DFT results

With DFT-PBEsol, we obtain for triclinic Mg₂Au₄SeS₇ [P1] a shear modulus (Hill average) of 28.06 GPa, a Young's modulus (Hill average) of 74.08 GPa, a highest zone-centre vibration of the computed cell of 370.6 cm⁻¹, an energy of mixing from MgAu2Se4 and MgAu2S4 in the I41/a structure of 2.363 meV/atom, a Poisson's ratio (Hill average) of 0.320 and a longitudinal speed of sound in a polycrystal of 3.877 km/s.
Calculations on orthorhombic Ti₂Zn₂Sn [Cmmm] (on the lattice of Sc2Zn2Sn) with PBEsol+DMFT yield a theoretical band gap of 0.0 eV.
Calculations on tetragonal Li₂HfZn₃ [P4/mmm] with PET-OMAD-S (machine-learned potential) yield an elastic constant C44 of 56.23 GPa and a Poisson's ratio (Hill average) of 0.271.
With WC, we obtain for rhombohedral ScAuO₂ [R3̄m] a hole mass (harmonic mean over directions) of 0.368 m_e.
Calculations on monoclinic Cd₃STe₂ [C2] with DFT-PBEsol (remark: doubtful: this method may have relaxed the cell to another structure than the given one) yield a theoretical smallest direct gap of 0.395 eV.
Calculations on Zn3In [I4/mmm] with DFT (r2SCAN) yield a density of 7.537 g/cm³, a mean distance to the nearest neighbour of 2.866 Å, a lattice constant a of 4.089 Å, a lattice constant c of 16.39 Å and a mean distance from the Zn site to its 12 nearest neighbours of 2.894 Å.
Calculations on tetragonal Rh₅Cu [P4/mmm] (at 16 GPa) with DFT-PBEsol yield a volume of 13 Å³ per atom.
Calculations on rhombohedral CsNa₂BiBr₆ [R3] (+1.2% biaxial strain in the (0001) plane) with DFT-PBEsol yield an energy relative to the unstrained cell of 0.662 meV/atom and a mean in-plane stress, positive in tension of 0.250 GPa.
As measured, BaZnO2 (P3121) has a volume of 17.00 Å³/atom (diffraction). With optB88-vdW, we obtain for orthorhombic barium zincate [Cmcm] a volume of 16 Å³ per atom.
In the lab, unstrained NaF (Fm-3m) shows a volume of 12.49 Å³/atom (341 K, diffraction). Calculations on rock-salt sodium fluoride [Fm3̄m] (-1.5% biaxial strain in the (111) plane) with DFT (r2SCAN) yield a volume of 12 Å³ per atom.
Calculations on rhombohedral CsNa₂As [R3̄m] with hybrid DFT (HSE06) yield a lattice constant a of 5.062 Å, a lattice constant c of 18.72 Å, a density of 3.044 g/cm³ and a mean distance to the nearest neighbour of 3.141 Å.
Calculations on Cs2SrCdBr6 [Fm-3m] with DFT (r2SCAN) yield a volume of 38 Å³ per atom.
With DFT-PBEsol, we obtain for tetragonal Zr₃ScAg₄ [I4mm] a bulk modulus of 112 GPa.
With PET-OMAD-S (machine-learned potential), we obtain for tetragonal CuIn₄AlTe₈ [P4̄2m] a bulk modulus of 27 GPa.
With vdW-DF3-opt1, we obtain for orthorhombic In₂AlBAs₄ [Amm2] (at 4 GPa) a lowest optical phonon at the zone centre (negative if imaginary) of 37.53 cm⁻¹.
With DFT (r2SCAN), we obtain for tetragonal CdPbAs₂ [P4̄m2] a volume of 30 Å³ per atom.
Calculations on tetragonal RbNa₂H₂F [I4/mmm] with TM yield a volume of 18 Å³ per atom.
With hybrid DFT (HSE06), we obtain for triclinic Ba₃SrN₄Cl₂ [P1] a volume of 23 Å³ per atom.
With r2SCAN+SOC, we obtain for hexagonal Ta₃Te₄ [P6₃/m] a density of states within about 0.4 eV of the Fermi level of 0.372 states/eV per atom.
With MS1, we obtain for Ga3AlSb2P2 [Cmm2] a volume of 25 Å³ per atom.
Calculations on MoRu3Si4 [R3] with HISS yield a density of states within about 0.2 eV of the Fermi level of 0.334 states/eV per atom.
As measured, unstrained RuB2 (Pmmn) has a volume of 8.97 Å³/atom (diffraction). Calculations on orthorhombic ruthenium diboride (+1% biaxial strain in the (100) plane) with vdW-DF3-opt1 yield a volume of 9 Å³ per atom.
Calculations on V4Cr [I4/m] with hybrid DFT (HSE06) yield a volume of 13 Å³ per atom.
Calculations on monoclinic Zn₂CdC₃N₆ [C2/m] with DFT-PBEsol (remark: doubtful) yield an electron effective mass of 0.71 electron masses.
Experiment gives As2Se3 (phase not stated) a smallest direct gap of 2.0 eV (single crystal, 300 K, optical absorption). Calculations on trigonal arsenic triselenide [P3̄m1] with r2SCAN+rVV10 yield a theoretical smallest direct gap of 0.675 eV.
Calculations on LuTaN2O [Pmc21] with hybrid DFT (HSE06) yield a theoretical smallest direct gap of 3.119 eV.
Calculations on orthorhombic Sr₂PdGa₃ [Pmm2] with DFT-PBEsol (remark: doubtful: it relaxed to a cell whose proportions differ from the given one's by over 8%; without LO-TO splitting) yield a highest zone-center phonon of 217 cm⁻¹.
With DFT (r2SCAN), we obtain for tetragonal Y₃CoNi₂ [P4/mmm] a density of 6.349 g/cm³, a mean distance to the nearest neighbour of 2.918 Å, a lattice constant a of 3.398 Å, a lattice constant c of 10.04 Å and a mean distance from the Co site to its 8 nearest neighbours of 2.931 Å.
With hybrid DFT (HSE06), we obtain for tetragonal manganese sulfide [I4̄m2] a magnetic moment of 0.0 μB per atom.
With PET-OMat-S (machine-learned potential), we obtain for NiAs-type barium oxide (-1.2% uniaxial strain along [1-100]) a lowest optical phonon at the zone centre (negative if imaginary) of 78.09 cm⁻¹.
With vdW-DF, we obtain for LaInTe2 [R3m] a volume of 41 Å³ per atom.
Calculations on monoclinic scandium aluminate [P2₁/m] with DFT (r2SCAN) yield a lowest optical phonon at the zone centre (negative if imaginary) of 124.2 cm⁻¹.